Compound & Symmetry & Case & Method & Remark & Result & observed \\
\hline
trigonal S5TeZr3 & P3m1, no. 156 & under uniaxial strain of -1.5% in the [11-20] direction & r2SCAN+D3(BJ) & without LO-TO splitting & ω_max(Γ) 347 cm⁻¹ & - \\
monoclinic Ge7PbY4 & Cm, no. 8 & - & MACE-MPA-0 (machine-learned potential) & - & compression modulus 57 GPa & - \\
tetragonal CNNbTi & P4mm, no. 99 & - & MACE-MPA-0 (machine-learned potential) & - & average volume per atom 10.6 Å³ per atom & - \\
tetragonal CoGe2Hf & P4/nmm, no. 129 & (110) biaxial strain, ε = +1.5% & PBEsol+DMFT & - & largest lasting magnetic moment of any d shell in the paramagnetic regime 0.207 μ_B; max. instantaneous d moment 1.414 μ_B; m*/m_band 1.254 & - \\
ZrTa2VSi2 & Cm & - & DFT-LDA & - & average DOS within approximately ±0.2 eV of the Fermi level 0.752 states/eV per atom & - \\
orthorhombic MgO6Ta2 & Imm2, no. 44 & - & r²SCAN & - & CBM effective mass 0.77 m_0 & - \\
rhombohedral Cd2Hg2Se5Zn & R3m, no. 160 & (10-10) biaxial strain, ε = +2.4% & r²SCAN & without LO-TO splitting & ω_max(Γ) 210 cm⁻¹ & - \\
MgPb2ZnSe4 & P-42m & - & r²SCAN & - & ΔHf -0.72 eV/atom & - \\
cubic CuInMgPt & F-43m, no. 216 & - & GGA-PBEsol & - & average DOS within approximately ±0.2 eV of the Fermi level 0.293 states/eV per atom; average electron speed at the Fermi level 11.31 10⁵ m/s; polycrystalline shear modulus in the Voigt-Reuss-Hill approximation 30.08 GPa; isotropic Young's modulus in the Voigt–Reuss–Hill (VRH) scheme 83.47 GPa; C11 132.3 GPa; C12 119.3 GPa & - \\
Lu4O & Pm-3m & - & GGA-PBEsol & - & average volume per atom 21.1 Å³ per atom & - \\
PtNiB2 & Pmn21 & on the lattice of CoNiB2 & HSE & - & calculated band gap 0.00 eV & - \\
Al2GeTe & I-42d & - & rVV10 & - & calculated Eg (direct) 1.066 eV & - \\
tetragonal Ge2NbV2Zr & P4mm, no. 99 & - & GGA-PBEsol & - & average DOS within approximately ±0.2 eV of the Fermi level 0.452 states/eV per atom; polycrystalline shear modulus in the Voigt-Reuss-Hill approximation 67.22 GPa; isotropic Young's modulus in the Voigt–Reuss–Hill (VRH) scheme 179.1 GPa; C11 225.1 GPa; C12 201.9 GPa; C13 101.3 GPa & - \\
trigonal In2Se & P-3m1, no. 164 & (11-20) biaxial strain, ε = -1.5% & r²SCAN & - & average volume per atom 26.9 Å³ per atom & - \\
orthorhombic As2La3Se & Immm, no. 71 & - & HSE & - & average volume per atom 29.0 Å³ per atom & - \\
tetragonal AgAl3Sb2Te2 & P-4m2, no. 115 & - & GGA-PBEsol & - & average volume per atom 29.7 Å³ per atom & - \\
CdPb2Zn2Se5 & R3m & - & r²SCAN & - & direction-averaged hole mass mh (harmonic mean) 0.586 m_0 & - \\
monoclinic C2Cl4LuSc3 & Pm, no. 6 & - & HSE06+D3(BJ) & - & ΔHf -1.83 eV/atom & - \\
orthorhombic CaGaSiY & Amm2, no. 38 & - & PET-MAD-S 1.6 (machine-learned potential) & - & compression modulus 60 GPa & - \\
hexagonal CuNiSb2Sr2 & P-6m2, no. 187 & - & HSE & - & calculated band gap 0.00 eV & - \\
orthorhombic Hf2N2Se & Immm, no. 71 & - & GGA-PBEsol & doubtful & CBM effective mass 0.41 m_0 & - \\
trigonal Mn2Sb2Sr & P-3m1, no. 164 & biaxially strained by +2% in the (0001) plane, cell otherwise fixed & HSE & not the ground state; doubtful: it relaxed to a cell whose proportions differ from the given one's by over 8% & calculated band gap 0.24 eV & - \\
rhombohedral Al3GaN4 & R3m, no. 160 & (0001) biaxial strain, ε = -2% & HSE & - & calculated band gap 4.05 eV & Al0.75Ga0.25N (alloy, wurtzite, P63mc): band gap = 5.25 eV (film, 300 K, deep-UV photoluminescence) \\
Ag2ZnSiS4 & Pmn21 & -1% biaxial strain in the (001) plane & HSE & - & calculated band gap 2.60 eV & unstrained Ag2ZnSiS4 (Pc): optical gap = 3.28 eV \\
monoclinic CaLi2SSiTe3 & Cm, no. 8 & - & AM05 & - & average volume per atom 25.9 Å³ per atom & - \\
V3Ag & Cmmm & - & MS-B86bl & - & ΔHf 0.11 eV/atom & - \\
tetragonal BGaP2 & P-4m2, no. 115 & under uniaxial strain of +0.8% in the [100] direction & PET-OMat-S (machine-learned potential) & - & average volume per atom 16.0 Å³ per atom & - \\
hexagonal Al4Ca3Zn2 & P-62m, no. 189 & - & r²SCAN & - & ΔHf -0.28 eV/atom & - \\
orthorhombic Sb2Se3 & Pnma, no. 62 & - & r2SCAN+rVV10 & - & calculated Eg (direct) 1.122 eV & smallest direct gap = 1.17 eV (orthorhombic, 298 K) \\
tetragonal SiW2 & I4/mcm, no. 140 & - & r2SCAN-L & - & ΔHf -0.08 eV/atom & - \\
orthorhombic Ba2Bi3 & Immm, no. 71 & - & GGA-PBEsol & - & average volume per atom 37.5 Å³ per atom & volume = 38.43 Å³/atom (293 K, diffraction) \\
Ga2AlPAs2 & P3m1 & +1.5% biaxial strain in the (0001) plane & PET-OMat-S (machine-learned potential) & - & average volume per atom 23.3 Å³ per atom & - \\